DFT results

Compound  Symmetry  System  experimental value  Theory  Remark  Result
magnesium aluminum gallium oxide (Mg2AlGa3O8)  R-3m  -  -  DFT-r2SCAN  -  heat of formation -2.59 eV atom⁻¹
Mn2FePb intermetallic  F-43m  -  -  DFT-HSE06  not the ground state  lowest optical phonon frequency at Γ (imaginary shown as negative) 95.31 1/cm
VSc2PO8  I-4m2  -  -  DFT-r2SCAN  -  conduction-band effective mass 1.63 m0
WMo2 intermetallic  Cmme  -  -  DFT-HSE06  -  computed band-gap energy 0.00 eV
2H-tantalum disulphide  P6_3/mmc  [1-100] axis strained uniaxially by -1.5%  -  rev-vdW-DF2  -  density of states within about 0.2 eV of the Fermi energy 0.771 states/eV per atom; E_strained − E_unstrained 2.357 meV/atom; σ (uniaxial, tension positive) -2.749 GPa
tantalum molybdenum nitride (Ta2MoN3)  R32  [0001] axis strained uniaxially by +1%  -  DFT-HSE06  -  lowest optical phonon frequency at Γ (imaginary shown as negative) 176.9 1/cm
In3Tl2Br3I2  C2/m  -  -  r2SCAN+SOC  doubtful: it includes the strain energy of another functional's geometry  heat of formation -0.79 eV atom⁻¹
tantalum tetratelluride  P4/mcc  [001] axis strained uniaxially by +0.8%  -  DFT-PBEsol  without LO-TO splitting  highest-frequency Γ mode without LO–TO splitting 181 1/cm
ordered Mg0.25Zn0.75Te  P-43m  -  Mg0.25Zn0.75Te (alloy, F-43m): band gap 2.4 eV (UV-vis-NIR transmittance)  r2SCAN+D4  -  computed band-gap energy 1.94 eV
CaZnSn  P63mc  at 1 GPa  CaZnSn (P63mc) at ambient pressure: volume 23.86 Å³/atom (diffraction)  DFT-PBEsol  -  volume 22.4 Å^3/atom
TiNbRu3Al intermetallic  Amm2  -  -  mTASK  -  computed band-gap energy 0.00 eV
Au2CuAsS4  I-42m  -  -  DFT-PBEsol  without LO-TO splitting  highest-frequency Γ mode without LO–TO splitting 304 1/cm
GeSn2SiO8  Cmm2  on the lattice of HfSn2SiO8  -  DFT-PBEsol  -  computed E_g^dir 0.680 eV
Rb4ZnAs2  R-3m  -  -  TASK  -  hole effective mass m_h* harmonically averaged over directions 2.558 m0
Ti3Zr3Ge2P  P-62m  -  -  r2SCAN+SOC  -  volume 17.5 Å^3/atom
GaTlSSe  C2/m  [100] axis strained uniaxially by -3%  -  rVV10  -  E_strained − E_unstrained 2.506 meV/atom; σ (uniaxial, tension positive) -0.967 GPa